Calculated properties

We ran r2SCAN on Ti2Pd5Au in Pbam and found that its cell volume per atom is 15 Å3/atom.
We ran r2SCAN on V3Cr3Si2 in R32 and found that its cell volume per atom is 12 Å3/atom.
We ran r2SCAN on Mg2PdZn5 in I4/mmm and found that its cell volume per atom is 15 Å3/atom.
When Sc5Sb4Te in Immm is calculated with r2SCAN+rVV10, the cell volume per atom is 25 Å3/atom.
We ran r2SCAN on TiNb3V in P21/m and found that its cell volume per atom is 17 Å3/atom.
When C24H12B2N4O4 in P-1 is calculated with r2SCAN+rVV10, the cell volume per atom is 11 Å3/atom. As measured, C24H12B2N4O4 (P-1) has a volume of 11.24 Å³/atom (173 K, diffraction).
When La3ZnAl in Cmcm is calculated with r2SCAN, the cell volume per atom is 29 Å3/atom.
We ran r2SCAN+rVV10 on WMoSe4 in P-3m1 and found that its cell volume per atom is 21 Å3/atom.
When CsScVBr6 in P312 is calculated with r2SCAN+U+rVV10, the cell volume per atom is 36 Å3/atom.
When SrYPt2Zn2 in P-3m1 is calculated with r2SCAN, the cell volume per atom is 22 Å3/atom.
When CeClF3 in C2/m is calculated with r2SCAN, the cell volume per atom is 18 Å3/atom.
We ran r2SCAN on AcRhTcO6 in P312 and found that its cell volume per atom is 14 Å3/atom.
When AgAl5Po8 in C2 is calculated with r2SCAN+rVV10, the cell volume per atom is 34 Å3/atom.
When Li3Zn2Sn4 in P63/mmc is calculated with r2SCAN, the cell volume per atom is 22 Å3/atom. Experiment gives it a volume of 21.82 Å³/atom (293 K, diffraction).
When Mn2Co3IrAl2 in P-4m2 is calculated with r2SCAN, the cell volume per atom is 12 Å3/atom.
When LaEuGe2O7 in C2 is calculated with r2SCAN, the cell volume per atom is 15 Å3/atom.
We ran r2SCAN on half-Heusler MgPdSb in F-43m and found that its cell volume per atom is 21 Å3/atom.
We ran r2SCAN on Pd8Sn2Sb in C2/m and found that its cell volume per atom is 17 Å3/atom.
When ScZr2Fe9 in R-3m is calculated with r2SCAN, the cell volume per atom is 14 Å3/atom.
We ran r2SCAN on Mn2Zn5Ga in Pbam and found that its cell volume per atom is 14 Å3/atom.
When LaYPt4Ge4 in P4mm is calculated with r2SCAN, the cell volume per atom is 19 Å3/atom.
When KSeO3F in P-3m1 is calculated with r2SCAN, the cell volume per atom is 21 Å3/atom.
When Tl3VSb3Se8 in R-3m is calculated with r2SCAN+rVV10, the cell volume per atom is 28 Å3/atom.
We ran r2SCAN on BaPd2Al2 in I4/mmm and found that its cell volume per atom is 22 Å3/atom.
We ran r2SCAN on K3Cr11S18 in C2/m and found that its cell volume per atom is 19 Å3/atom.
When La4Ni3Sn in Pmm2 is calculated with r2SCAN, the cell volume per atom is 25 Å3/atom.
When LiAg3TiSe4 in P-43m is calculated with r2SCAN+rVV10, the cell volume per atom is 25 Å3/atom.
We ran r2SCAN on Mg5Sn2 in Ibam and found that its cell volume per atom is 23 Å3/atom.
We ran r2SCAN on Hf7P4 in C2/m and found that its cell volume per atom is 18 Å3/atom.
When C18H10N2SSe in Pmn21 is calculated with r2SCAN+rVV10, the cell volume per atom is 10 Å3/atom.
We ran r2SCAN+rVV10 on Y8CTe3Se3 in R-3m and found that its cell volume per atom is 27 Å3/atom.
We ran r2SCAN on CuAuZn2 in I4/mmm and found that its cell volume per atom is 14 Å3/atom. When CuAuZn2 (Fm-3m) is measured, the volume is 14.26 Å³/atom (diffraction).